BaZnGeSe4 (Ama2): calculated and measured properties

Density. Calculations give 4.78 g/cm³ with DFT (r2SCAN) and 4.92 g/cm³ with r2SCAN+rVV10. Experiment gives 4.897 g/cm³ (orthorhombic, from X-ray cell).

Band gap. Calculations give 2.98 eV with DD-RSH-CAM with spin-orbit coupling, 1.82 eV with r2SCAN+rVV10, 2.43 eV with hybrid DFT (HSE06) and 1.83 eV with DFT (r2SCAN). Measurements give 2.46 eV (powder).